Calculated properties

Calculations on Ag2RuBr6 (R-3) with HSE06 yield a max. atomic spin moment m_s of 1.567 μB.
With HSE06, we obtain for BiFeO3 (bismuth ferrite) (R-3c) a max. atomic spin moment m_s of 4.249 μB. Experiment gives BiFeO3 (perovskite, R3c) an ordered moment of 3.7 μB (for Fe, neutron diffraction).
Calculations on NiCdRbCsF6 (F-43m) (FM state) with HSE06 yield a max. atomic spin moment m_s of 1.804 μB.
Calculations on Bi2FeSrO6 (R3) with PBEsol yield a max. atomic spin moment m_s of 3.709 μB.
Calculations on Co3ZnMn8O16 (P-4m2) with PBE+U yield a max. atomic spin moment m_s of 3.870 μB.
Calculations on BaCr2O5 (Pmmn) (+3% uniaxial strain along [001]) with AK13 yield a max. atomic spin moment m_s of 2.003 μB.
Calculations on FeOsSrSe6 (P-31m) with PBEsol (remark: not the ground state; doubtful: the cells may differ in a second way, such as a distortion that only some of them made, so their differences needn't come from the stated change) yield a max. atomic spin moment m_s of 1.000 μB.
Calculations on CrO (chromium(II) oxide) (P42/mmc) (biaxially strained by -2.4% in the (001) plane, cell otherwise fixed) with PBEsol yield a max. atomic spin moment m_s of 2.918 μB, a magnetocrystalline anisotropy energy (MAE, easy axis positive) of -0.085 meV/atom, a K_MCA (> 0 for an easy axis) of -1.325 MJ/m³, an orbital moment m_orb of the most strongly magnetic element of -0.013 μB, an E_strained − E_unstrained of 10.63 meV/atom and an average in-plane normal stress (+ tensile, − compressive) of -6.374 GPa.
With r²SCAN, we obtain for MnZrO3 (R3c) (+0.75% biaxial strain in the (0001) plane) a max. atomic spin moment m_s of 4.475 μB, an E_strained − E_unstrained of 1.211 meV/atom and an average in-plane normal stress (+ tensile, − compressive) of 2.256 GPa.
Calculations on FeB-type MnB (Pnma) (spins parallel) with SOGGA yield a max. atomic spin moment m_s of 1.801 μB.
Calculations on Pu4BiN3 (Pm-3m) with PBEsol (remark: doubtful) yield a max. atomic spin moment m_s of 4.629 μB.
With AK13, we obtain for Ba2MnWO6 (barium manganese tungstate) (I4/mmm) (remark: not the ground state) a max. atomic spin moment m_s of 4.582 μB. As measured, Ba2MnWO6 (cubic double perovskite, Fm-3m) has an ordered moment of 4.5 μB (for Mn, 2 K, neutron powder diffraction).
With PBEsol, we obtain for HoY2O4I (P4/mmm) (on the lattice of HoBi2O4I) a max. atomic spin moment m_s of 3.830 μB.
With PBE+U, we obtain for V3SrBa2O9 (P1) a max. atomic spin moment m_s of 1.790 μB.
Calculations on SrBiFeTiO6 (R3) with PBEsol+SOC (remark: not the ground state) yield a max. atomic spin moment m_s of 3.936 μB and a highest atom-resolved orbital moment m_L in absolute value of 0.019 μB.
With AM05, we obtain for Cd3MnMg4S4Te4 (Cm) (+4.5% [010] uniaxial strain, lateral dimensions fixed) a max. atomic spin moment m_s of 4.481 μB.
With optPBE-vdW, we obtain for MnMgF6 (Fm-3m) (+−+− spin arrangement) a max. atomic spin moment m_s of 2.633 μB and an energy relative to the ferromagnetically initialized state of -4.178 meV per Mn atom.
With r²SCAN, we obtain for FeCaSb2O6 (R3) a max. atomic spin moment m_s of 3.710 μB.
With HSE06, we obtain for tetragonal V2ZnO4 (ε_biax = +3% in the (100) plane) a max. atomic spin moment m_s of 1.832 μB. In experiments on unstrained V2ZnO4 (I41/amd), the ordered moment is 0.65 μB (for V, 1.8 K, neutron powder diffraction).
With r²SCAN, we obtain for AlCr2YO6 (R3) (R3 ordered phase, 62% dissimilar pairs) (remark: not the ground state) a max. atomic spin moment m_s of 2.592 μB and a ΔE relative to the R3 ordered structure (100% unlike pairs) of -1.375 meV/atom.
Calculations on Ti2ZrNbO8 (P422) with TM yield a max. atomic spin moment m_s of 0.730 μB.
Calculations on Rh2MnS4 (Fd-3m) with AM05+SOC yield a max. atomic spin moment m_s of 3.907 μB and a highest atom-resolved orbital moment m_L in absolute value of 0.016 μB.
With PBE0, we obtain for CrLiCs2Br6 (P-3m1) (uud spin arrangement) a max. atomic spin moment m_s of 3.015 μB and an energy relative to the ferromagnetically initialized state of -0.304 meV per Cr atom.
With BEEF-vdW, we obtain for Pt3Co (P4/nmm) (remark: doubtful) a max. atomic spin moment m_s of 1.838 μB. As measured, Pt3Co (Pm-3m) has an ordered moment of 1.64 μB (for Co, polarized neutron diffraction).
With M06-SX, we obtain for Ag2CrS2F (P-3m1) (spins up-up-down-down) a max. atomic spin moment m_s of 3.124 μB and an energy relative to the ferromagnetically initialized state of 46.11 meV per Cr atom.
With v2-sregTM, we obtain for CrRaS2 (P4/nmm) (magnetic moments reversed on every other (100) plane) a max. atomic spin moment m_s of 3.457 μB.
With r²SCAN, we obtain for CsNpAgS3 (Cmcm) a max. atomic spin moment m_s of 3.173 μB.
Calculations on C6H8Cl6Cu2N4 (P-1) with r²SCAN+D4 (remark: not the ground state) yield a max. atomic spin moment m_s of 0.581 μB.
Calculations on TlOsBr6 (R-3m) ([11-20] axis strained uniaxially by +1.5%) with optB88-vdW yield a max. atomic spin moment m_s of 1.619 μB.
Calculations on Ba2FeTaO6 (barium iron tantalate) (P4/mmm) (P4/mmm ordered phase, 33% dissimilar pairs) with HSE06 yield a max. atomic spin moment m_s of 4.237 μB.
With HSE06, we obtain for SnMnGe (I4mm) a max. atomic spin moment m_s of 3.885 μB.
With HSE06, we obtain for RhMgCa2O6 (R-3) (remark: not the ground state) a max. atomic spin moment m_s of 0.561 μB.